Simulation summary

vdW-DF-cx gives BaMn2P2 [I4/mmm] a longitudinal speed of sound of 5.36 km/s, a transverse speed of sound of 3.01 km/s and a Debye temperature of 377 K. Measurements on it find a Debye temperature of 348 K (ThCr2Si2-type tetragonal, single crystal, calorimetric, low-temperature heat capacity).
BLYP predicts that CdCl2-type nickel chloride (remark: it relaxed far from the starting structure) has a static dielectric constant of 4.2.
AM05 gives rhombohedral lanthanum aluminate a lattice constant a of 5.359 Å and a lattice constant c of 13.062 Å. In the lab, it shows a = 3.79 Å (pseudo-cubic perovskite, single crystal, pseudo-cubic lattice parameter).
B3LYP predicts that Na6Si3OS8 [#14] has a volume of 23.3 Å³/atom.
r2SCANh gives zhangpeishanite (barium fluorochloride) a Debye temperature of 250 K.
B3LYP predicts that CaFeSi2O6 [C2/c] has a calculated band gap of 3.84 eV.
optB86b-vdW predicts that double perovskite Ba2MgWO6 [Fm-3m] has a formation energy of -2.98 eV/atom.
r2SCAN0 predicts that TlAsS2 [P21/c] has a calculated band gap of 3.28 eV. As measured, TlAsS2 (P21/c) has a band gap of 1.8 eV (lorandite).
r2SCAN, corrected for spin-orbit coupling gives skutterudite EuRu4Sb12 a formation energy of -0.36 eV/atom.
optB88-vdW predicts that Rb3Ta2AsS11 [#9] has a calculated least direct gap of 1.85 eV. Measurements on it find an optical gap of 2.21 eV (powder, electronic absorption spectroscopy).
HSE predicts that NbCo3 [#186] has a volume of 13.2 Å³/atom.
SCAN predicts that calcium stannate [#62] has an elastic constant C33 of 262 GPa, an elastic constant C44 of 80.9 GPa and an elastic constant C66 of 101 GPa.